Calculated properties

When the (1 0 0) surface of ZnCdSe2 in #31 (4.1 Å film) is calculated with DFT (r2SCAN), the calculated smallest direct gap is 2.795 eV. As measured, bulk ZnCdSe2 (alloy, F-43m) has a band gap of 2.1 eV (experimental value quoted from Adachi's 2009 compilation).
We ran hybrid DFT (HSE06) on the (0 1 0) surface of SnPbS3 in #62 (7.8 Å film) and found that its calculated smallest direct gap is 3.128 eV. As measured, bulk SnPbS3 (orthorhombic, Pnma) has a band gap of 1.05 eV.
When Ge2Si5 in #12 is calculated with HISS, the calculated smallest direct gap is 1.481 eV.
When the (1 0 0) surface of Pb5SSe3Te in #107 (6.5 Å film) is calculated with hybrid DFT (HSE06), the calculated smallest direct gap is 1.308 eV.
When the (1 1 0) surface of MgO2 in #205 (6.8 Å film) is calculated with hybrid DFT (HSE06), the calculated smallest direct gap is 4.303 eV. When MgO2 (Pa-3) is measured, the optical gap is 4.41 eV (nanostructure, UV-Vis absorption).
When the (0 1 0) surface of SiGe2N4 in #11 (7.6 Å film) is calculated with DFT (r2SCAN), the calculated smallest direct gap is 1.317 eV.
When the (101) surface of AgTlI2 in I4/mcm (11.1 Å film) is calculated with hybrid DFT (HSE06), the calculated smallest direct gap is 2.965 eV.
We ran HSE12 on the (0 0 1) surface of SnRbCl2I in #11 (8.2 Å film) (remark: doubtful: the cell's symmetry or starting geometry may have kept it from a lower structure) and found that its calculated smallest direct gap is 3.115 eV.
When the (0 0 1) surface of Pb5S2Se3 in #71 (10.6 Å film) is calculated with HSEsol, the calculated smallest direct gap is 0.352 eV.
When the (1 0 1) surface of YSrSe2F in #129 (7.8 Å film) is calculated with HSE03, the calculated smallest direct gap is 1.985 eV.
When the (11-20) surface of KHBr2 in P63/mmc (5.1 Å film) is calculated with vdW-DF-cx, the calculated smallest direct gap is 5.383 eV.
We ran r2SCAN+D3(BJ) on a sheet of stibnite Sb2S3 in Pnma (2 layers) and found that its calculated smallest direct gap is 1.706 eV. Experiment gives bulk Sb2S3 (Pnma) a smallest direct gap of 1.72 eV (single crystal, direct, optical absorption).
When a free-standing 2D crystal of PtSSe in #6 (1 layer) is calculated with TM, the calculated smallest direct gap is 1.614 eV.
When the (100) surface of SrCuSeF in P4/nmm (6.0 Å film) is calculated with DFT (r2SCAN), the calculated smallest direct gap is 1.175 eV. Experimentally, SrCuSeF (P4/nmm) has an optical gap of 2.8 eV (at an unstated temperature, by optical transmission, on a film).
We ran WC on the (110) surface of pyrite-type PbO2 in Pa-3 (5.7 Å film) (remark: doubtful: the gap is so narrow that the bands may be crossed or inverted) and found that its calculated smallest direct gap is 0.175 eV.
We ran HSEsol on the (0 1 0) surface of Ag2ClBr in #42 (11.8 Å film) and found that its calculated smallest direct gap is 3.029 eV.